Calculated properties

When a (0 0 1)-oriented B20 nickel monosilicide surface (space group P2<sub>1</sub>3) (slab thickness = 8.9 Å) is calculated with WC, the electron work function is 4.68 eV. In experiments on NiSi (Pnma), the work function is 4.84 eV. When the (11-20) surface plane of rhombohedral Sr<sub>2</sub>N (strontium subnitride) (space group R-3m) (slab thickness = 3.8 Å) is calculated with r²SCAN+D3(BJ), the electron work function is 1.83 eV. When a (11-20)-oriented rhombohedral Al-Cu compound AlCu surface (space group R-3m) (slab thickness = 8.2 Å) is calculated with LDA, the electron work function is 4.45 eV. When the (1 0 1) surface plane of tetragonal cesium iron arsenide (CsFe<sub>2</sub>As<sub>2</sub>) (space group I4/mmm) (slab thickness = 3.6 Å) is calculated with r²SCAN, the electron work function is 4.23 eV. As measured, CsFe2As2 (122-type iron arsenide, I4/mmm) has a work function of 1.3 eV ((001) face, photoemission spectroscopy). When a (10-10)-oriented delafossite copper indium oxide surface (slab thickness = 3.8 Å) is calculated with PBEsol, the electron work function is 5.06 eV. We ran SCAN on an atomically thin sheet of 1T-titanium diselenide (4 monolayers) and found that its electron work function is 5.48 eV. We ran PBE on a (0001)-oriented rhombohedral Li-Sn compound Li<sub>5</sub>Sn<sub>2</sub> surface (space group R-3m) (slab thickness = 13.2 Å) and found that its electron work function is 3.42 eV. We ran PBE on an atomically thin sheet of 1T-tantalum disulfide (space group P-3m1) (5 monolayers) and found that its electron work function is 5.14 eV. In the lab, TaS2 (P-3m1) shows a work function of 5.2 eV. When a (10-10)-oriented NiAs-type SnCu surface (slab thickness = 10.9 Å) is calculated with LDA, the electron work function is 4.44 eV. When the (1 0 0) surface plane of tetragonal hafnium cobalt nickel silicide (HfCoNiSi<sub>2</sub>) (space group I-4m2) (slab thickness = 3.7 Å) is calculated with r²SCAN (remark: doubtful: the cells may differ in a second way, such as a distortion that only some of them made, so their differences needn't come from the stated change), the electron work function is 4.40 eV. We ran PBE on a (11-20)-oriented hexagonal Li-Pd compound LiPd surface (space group P-6m2) (slab thickness = 9.6 Å) and found that its electron work function is 3.43 eV. When a thin film exposing the (111) face of Ni-Fe compound Ni<sub>3</sub>Fe (around 8 Å in thickness) is calculated with PBEsol, the electron work function is 5.15 eV.